{"formula": "Cu2AuInBi2", "sg": "Cmcm", "xc": "r2SCAN+rVV10", "net magnetic moment μ [μB/atom]": 0.00}
{"formula": "Na3In2Sb3", "sg": "Cmcm, #63", "xc": "r2SCAN+rVV10", "net magnetic moment μ [μB/atom]": 0.00}
{"formula": "Ba2CrMoO6", "sg": "Fm-3m", "xc": "r2SCAN", "net magnetic moment μ [μB/atom]": 0.20}
{"formula": "PbZn16Ti7O32", "sg": "C2", "xc": "r2SCANh", "net magnetic moment μ [μB/atom]": 0.00}
{"formula": "Li2SrMg10", "sg": "Fmmm, #69", "xc": "r2SCAN", "net magnetic moment μ [μB/atom]": 0.00}
{"formula": "Ir3Zn", "sg": "Imm2, #44", "xc": "r2SCAN", "net magnetic moment μ [μB/atom]": 0.00}
{"formula": "SrAu5In", "sg": "I-4m2, #119", "xc": "r2SCAN", "net magnetic moment μ [μB/atom]": 0.00}
{"formula": "zincblende ZnS", "sg": "F-43m, #216", "xc": "optB86b-vdW", "net magnetic moment μ [μB/atom]": 0.00}
{"formula": "ZrGa2-type TiAl2", "xc": "r2SCAN", "net magnetic moment μ [μB/atom]": 0.00}
{"formula": "V2O5", "sg": "Pmmn, #59", "xc": "HSE06", "net magnetic moment μ [μB/atom]": 0.00}
{"formula": "W9C4", "sg": "R32, #155", "xc": "r2SCAN", "net magnetic moment μ [μB/atom]": 0.00}
{"formula": "HoFe2Ge2", "sg": "I4/mmm, #139", "xc": "r2SCAN", "remark": "4f moments left out", "net magnetic moment μ [μB/atom]": 1.05, "observed": "saturation moment per atom = 1.94 μB (along c, 2 K, SQUID magnetisation at 55 kOe)"}
{"formula": "AuCu3-type YIn3", "xc": "LDA", "net magnetic moment μ [μB/atom]": 0.00}
{"formula": "Ca8Zn7SnO16", "sg": "Cm, #8", "xc": "r2SCANh", "net magnetic moment μ [μB/atom]": 0.00}
{"formula": "CsAlTe3", "sg": "P2_1/c, #14", "xc": "r2SCAN", "net magnetic moment μ [μB/atom]": 0.00}
{"formula": "Hg4SeS3", "sg": "Pmn21", "xc": "r2SCAN+rVV10", "net magnetic moment μ [μB/atom]": 0.00}